DFT results

We ran HSE on NaScS2 (R-3m) and found that its calculated least direct gap is 3.68 eV.

When BiGeSbO6 (P312, No. 149) is calculated with r²SCAN, the calculated least direct gap is 3.45 eV.

When K4CuO2I (Cmmm, No. 65) is calculated with r²SCAN, the density is 3.04 g/cm³ and the cohesive energy is 3.02 eV/atom.

When RbNaTa2O6 (Pmm2, No. 25) is calculated with GGA-PBEsol, the formation energy is -2.7 eV per atom.

When NaTaWS4 (Pmma, No. 51) is calculated with r²SCAN, the formation energy is -1.2 eV per atom.

When fluorite-type PtSn2 (Fm-3m, No. 225) is calculated with PBEsol with the coupling to phonons, the Sommerfeld coefficient γ is 3.16 mJ/(mol K²).

We ran r²SCAN on SrNiSb (P-6m2) and found that its density is 5.86 g/cm³, its energy above competing phases is 63 meV/atom, its cohesive energy is 3.72 eV/atom and its states at Fermi level is 0.67 per eV per atom.

We ran r2SCAN+rVV10 on LuRh2In (Fm-3m) and found that its mean absorption of a small sphere in water from 700 to 1350 nm is 4.6 μm² per μm³ and its mean absorption of a small sphere in water from 400 to 700 nm is 18.7 μm² per μm³.

We ran DD-r2SCANH with spin-orbit coupling on Tl4BS3Br (Cm) and found that its calculated band gap is 2.5 eV.

When Pa3Ni3Sn4 (I-43d, No. 220) is calculated with r²SCAN, the formation energy is -0.5 eV per atom.

When OsHg3 (Pm-3m, No. 221) is calculated with r²SCAN, the calculated band gap is 0.0 eV.

We ran r²SCAN on YCuSi (P63/mmc, No. 194) and found that its density is 5.37 g/cm³, its energy above competing phases is -66 meV/atom, its cohesive energy is 4.97 eV/atom and its states at Fermi level is 0.41 per eV per atom.

We ran HSE on LaBiO3 (P21/c, No. 14) and found that its calculated band gap is 3.9 eV.

In the lab, SnO2 (P42/mnm) shows a size of the birefringence of 0.096 (cassiterite, at 589 nm, mean value, natural mineral) and a refractive index of 2 (rutile, approximate). We ran r2SCAN with independent particles and HSE06's gap, at long wavelengths on cassiterite (tin(IV) oxide) and found that its long-wave birefringence by independent particles is 0.079 and its long-wave refractive index by independent particles is 1.94.

We ran PBEsol, quasi-harmonic to first order on B2 ScCd (Pm-3m, No. 221) and found that its mean linear thermal expansion at 300 K by PBEsol is 12.6 10⁻⁶/K, its mean linear thermal expansion from 300 to 1000 K by PBEsol is 13.0 10⁻⁶/K and its mean Grüneisen parameter at 300 K by PBEsol is 1.45.

Measurements on CsIn3 (I-4m2) find a volume of 34.77 Å³/atom (diffraction). We ran r2SCAN+rVV10 on CsIn3 (P63/mmc, No. 194) and found that its volume is 39 Å³ per atom.